DFT results

PBEsol+SOC predicts that CrNi5 (P4/mmm, tetragonal) has an average DOS within approximately ±0.2 eV of the Fermi level of 1.552 states/eV per atom, a largest atomic spin magnetic moment of 0.605 Bohr magnetons and a magnitude of the largest atomic orbital magnetic moment of 0.045 Bohr magnetons.
DFT-PBEsol gives PdAuAgCu (P4mm) an E_f of -0.08 eV per atom.
DFT-HSE06 predicts that PtNiSi (P42/mmc) has a calculated electronic band gap of 0.00 eV. When PtNiSi (P-62m) is measured, the band gap is 0 eV (metallic, no gap).
DFT-PBEsol predicts that Ca2HgF6 (Immm, orthorhombic) (+1.2% (001) biaxial strain) has an ε(0) of 9.6.
PET-OMAD-S (machine-learned potential) gives ordered MgSn0.5Si0.5N2 (I-4, tetragonal) an isotropic shear modulus μ (Hill approximation) of 70.41 GPa, a modulus of elasticity (Hill average) of 182.2 GPa, a C11 of 220.4 GPa, a C12 of 101.5 GPa, a C13 of 127.2 GPa and a C33 of 175.7 GPa.
DFT-HSE06 predicts that NaClF6 (R-3, rhombohedral) has a lowest optical phonon frequency at Γ (imaginary shown as negative) of -93.04 cm^-1.
DFT-HSE06 predicts that thallous sulfide (Tl2S) (P-3m1, trigonal) has a mean atomic volume of 33.4 Å3/atom. Experimentally, it has a volume of 28.71 Å³/atom (diffraction).
DFT-r2SCAN gives Ti2CuPd5 (I4/mmm, tetragonal) (-2.4% (001) biaxial strain) a lowest optical phonon frequency at Γ (imaginary shown as negative) of 84.15 cm^-1.
DFT-r2SCAN predicts that TiRuRhAl (F-43m, cubic) has a polycrystalline longitudinal sound velocity of 6.973 km s⁻¹, a v_t (polycrystal) of 4.005 km s⁻¹ and a Debye temperature from elastic constants of 551.5 K.
optPBE-vdW gives silicon carbide (SiC) (P-4m2, tetragonal) an E_f of 0.56 eV per atom. Experimentally, SiC (phase not stated) has a formation enthalpy of -65.3 kJ/mol (298 K).
PET-OMAD-S (machine-learned potential) gives Ga2NSb (Cm, monoclinic) a lowest optical phonon frequency at Γ (imaginary shown as negative) of 15.20 cm^-1.
MACE-MPA-0 (machine-learned potential) gives Rb2LiAgThO4 (Cm, monoclinic) a mean atomic volume of 18.6 Å3/atom.
DFT-r2SCAN gives CsLuTe2 (R-3m, rhombohedral) an electron effective mass m* of 0.43 m0.
DFT-HSE06 gives AgMn2InTe4 (I-42m, tetragonal) (-0.75% (001) biaxial strain) an a-axis lattice constant of 6.420 Å, a cell parameter along the c axis of 12.85 Å, a density of 5.287 g/cm^3, a mean NN distance of 2.769 Å, a shortest bond length from In to its first coordination sphere of 2.802 Å and a largest In–ligand distance in the first coordination shell of 2.802 Å.
MACE-MPA-0 (machine-learned potential) gives Ca2SeH2 (I4/mmm, tetragonal) an E_f of -1.16 eV per atom.
PBEsol+SOC gives YTi5Al4 (P4/mmm, tetragonal) (keeping the YSc5Al4 lattice) a net magnetic moment μ of 0.31 μB/atom.